crystal; symmetry; system; expt.; functional; remark; theoretical band-gap energy [eV]
thortveitite-type manganese(II) pyrophosphate; -; -; -; PBE0; -; 6.15
defect chalcopyrite HgGa2Se4; I-4; on the r2SCAN+rVV10 structure; band gap 1.95 eV (300 K, unpolarized, optical absorption); G0W0@r2SCAN; -; 2.13
monoclinic Tl2TeI6; P2_1/c, No. 14; on the r2SCAN+rVV10 structure; optical gap 1.47 eV (optical); CAM-B3LYP; -; 4.34
monoclinic LaSbS2Br2; P2_1/c, No. 14; on the r2SCAN+rVV10 structure; -; HSE06 hybrid DFT; -; 2.99
orthorhombic La3CuO2S3; Pnma, No. 62; -; -; HSE06+D3; -; 1.80
monoclinic SrMgF4 (strontium magnesium fluoride); P2_1, No. 4; on the r2SCAN structure; -; HSE06 hybrid DFT; -; 9.07
erlichmanite (osmium disulfide); -; on the r2SCAN structure; optical gap 2.0 eV (pyrite, polycrystal); LC-ωPBE; -; 5.20
monoclinic gallium(III) oxide; -; on the r2SCAN structure; band gap 4.9 eV (monoclinic); HISS; -; 5.34
orthorhombic Fe2SiO4 (iron orthosilicate); Pnma, No. 62; -; -; HSE06+D3; D3 may have made this false; 3.06
perovskite potassium cobalt fluoride; Pm-3m, No. 221; -; -; r2SCAN meta-GGA; -; 1.83
tetragonal PbTiO3; P4mm; -; -; BLYP; it relaxed far from the starting structure; 2.15
rock-salt barium sulfide; -; -; band gap 4.0 eV; HSE06 hybrid DFT; -; 3.12
diyttrium carbide electride; -; -; band gap 0 eV (metallic, no gap); HSEsol; -; 0.00
monoclinic Ba2CuTeO6; C2/m, No. 12; on the r2SCAN structure; -; CAM-B3LYP; -; 6.64
c-zirconium(IV) nitride; I-43d, No. 220; on the r2SCAN structure; "band gap 1.6 eV (cubic Th3P4 type, direct; spectroscopy combined with theory, soft X-ray spectroscopy)"; an optimally tuned hybrid with spin-orbit coupling; -; 1.27
kosmochlor (NaCrSi2O6); -; -; -; optB86b-vdW; -; 2.14